Simulation summary

1. Ti₂Co₃Ni₂Al₃ [P4mm], 6 GPa: PBEsol (remark: doubtful: the run may have ended in a false, metastable or unconverged electronic or spin state) largest local magnetic moment (spin contribution) 0.000 μ_B
2. C₁₄H₃₀Cl₂N₄O₈ [P1], 4 GPa: rVV10 unit-cell edge length a 6.452 Å, b 8.081 Å, c 8.219 Å, volumetric mass density 1.799 g cm⁻³, mean nearest-neighbor separation 1.161 Å, shortest center-to-vertex distance in the Cl coordination polyhedron 1.459 Å [expt.: C14H30Cl2N4O8 (P1): a = 6.733, b = 8.652, c = 8.876 Å (single crystal, 298 K, single-crystal XRD, on the paper's own axes)]
3. Re₃PtS₄Te₄ [R3m]: MACE-MPA-0 (machine-learned potential) polycrystalline shear modulus in the Voigt-Reuss-Hill approximation 19.40 GPa, VRH Young's modulus 50.76 GPa, second-order elastic constant C11 98.07 GPa, second-order elastic constant C12 43.70 GPa, second-order elastic constant C13 24.80 GPa, second-order elastic constant C33 48.49 GPa
4. ordered Cd₀.₅Zn₀.₅Se₀.₅Te₀.₅ [Pmm2]: SevenNet-l3i5 (machine-learned potential) compression modulus 44 GPa